First-principles data

When ZnTe is calculated with DFT-r2SCAN, the high-frequency dielectric constant ε∞ (r2SCAN) is 7.82. As measured, it has an electronic permittivity of 7.28.
When Sc2SbS (Pnma) is calculated with r²SCAN+rVV10, the degree of elongation of the equilibrium particle shape is 1.05, the flatness of the equilibrium crystal habit is 1.032, the largest {hkl} Wulff area fraction is 25 %, the average surface energy γ_avg of the Wulff particle is 1.13 J m⁻², the energy of formation of a 5 nm nanocrystal is -1.459 eV per atom and the sphericity of the Wulff shape is 0.96.
We ran DFT-r2SCAN on CaIrIn (Pnma, #62) and found that its E_f is -0.53 eV per atom.
When the (0001) facet of MgC₂S₂O₆F₆ (R-3, #148) is calculated with band alignment in G0W0 (on r²SCAN's bands), the G₀W₀ ionisation potential (IP) is 10.75 eV and the electron affinity from one-shot GW is -0.52 eV.
When GdIrIn (P-62m, #189) is calculated with DFT-r2SCAN, the root mean square Fermi velocity is 2.87 10⁵ m/s, the plasma frequency along the a axis is 2.05 eV, the ωp (E ∥ b) is 2.05 eV and the ωp,c is 3.17 eV.
We ran DFT-r2SCAN on LaZrPt (P4/nmm, #129) and found that its volume is 25.9 A^3/atom.
When Li₃PaS₄ (P2/c, #13) is calculated with DFT-r2SCAN, the magnetic moment is 0.00 Bohr magnetons per atom.
We ran a hydrogen-like model (on r²SCAN+rVV10's band mass) on a sodium interstitial in Ag₂HgGeTe₂Se₂ (C2, #5) (remark: a hydrogen-like estimate) and found that its donor ionisation energy (EC − ED) is 0.01 eV and its deepest defect level measured from the nearest band edge is 0.01 eV.